Task: estimate the PBEsol0 result for Sc substituting for Y in elpasolite Rb2NaYF6 (space group Fm-3m) (1 in 4).
Answer: calculated widest DOS gap near the Fermi level EF 9.613 eV and calculated E_gap (HOMO-LUMO) 9.613 eV

Q: What does GGA-PBE give for InGa3SbP3 (space group R3m)?
A: The formation enthalpy is -0.24 eV per atom.

Q: What does r²SCAN+D3(BJ) give for a neutral Sb vacancy (next to 3 S and 3 Se) in Sb4S3Se3 (space group Pm) (40-atom cell)?
A: The mean outward NN displacement Δr around the defect is -0.247 Å and the displacement d_max of the most displaced host atom is 1.952 Å.

Q: What does PET-OMat-S (machine-learned potential) give for TaNbAsP (space group Imm2)?
A: The incompressibility is 181 GPa.

Task: estimate the r²SCAN result for the (111) surface of diamond-cubic Ge (space group Fd-3m) (9.8 Å film, hydrogen-capped).
Answer: electron affinity (EA) 3.88 eV

Q: What does DFT-LDA give for a film with its surfaces parallel to the (110) planes of aluminum arsenide (about 14 Å thick, with P for the outermost As)?
A: The VBM depth below vacuum is 5.54 eV.

Q: What does vdW-DF-cx give for a sheet of HfSeS?
A: The electron affinity (EA) is 5.23 eV.

Q: What does PBE+D3(BJ) give for the (0001) facet of α-quartz germanium dioxide (space group P3₁21, #152) (7.7 Å film)?
A: The E_surf is 1.05 J/m².

Task: estimate the GGA-PBE result for a neutral Zr-on-Ti antisite (site 2 of 3) in ZrTi3O8 (space group Cm) (36-atom cell, from the pure elements) (remark: doubtful: it includes the strain energy of another functional's geometry).
Answer: energy of formation -0.69 eV

Q: What does GGA-PBEsol give for the (110) facet of rock-salt lithium chloride (space group Fm-3m, #225) (10.7 Å film)?
A: The VBM depth below vacuum is 6.71 eV.

In experiments on MoWS2Se2 (alloy, P63/mmc), the optical gap is 1.74 eV (nanostructure, UV-Vis absorbance).
Q: What does PBE+D3(BJ) give for MoWS₂Se₂ (space group P1, #1) (remark: doubtful: it relaxed to a cell whose proportions differ from the given one's by over 8%)?
A: The calculated widest DOS gap near the Fermi level EF is 0.752 eV and the calculated E_gap (HOMO-LUMO) is 0.752 eV.

Q: What does GGA-PBEsol give for a neutral Se-on-S antisite (site 2 of 2) in Sn6S3SeTe2 (space group P-1) (24-atom cell)?
A: The calculated E_gap (HOMO-LUMO) is 0.000 eV.

Q: What does DFT-LDA give for the (11-20) facet of ordered In₀.₂₅Al₀.₇₅N (space group P3m1, #156) (4.8 Å film) (remark: doubtful: it includes the strain energy of another functional's geometry)?
A: The E_surf is 2.09 J/m².

Q: What does SevenNet-l3i5 (machine-learned potential) give for LuSi₂NbO₈ (space group I-4m2, #119)?
A: The atomic volume is 11.1 Å³ per atom.

Task: estimate the GGA-PBE result for a Sn dopant on an Ir site in iridium oxide (space group P4₂/mnm, #136) (1 in 8) (remark: doubtful: it includes the strain energy of another functional's geometry).
Answer: substitutional energy -1.02 eV

Q: What does PET-MAD-S 1.6 (machine-learned potential) give for the (10-10) facet of silver lithium chloride AgLiCl₂ (space group R-3m, #166) (7.5 Å film)?
A: The E_surf is 0.35 J/m².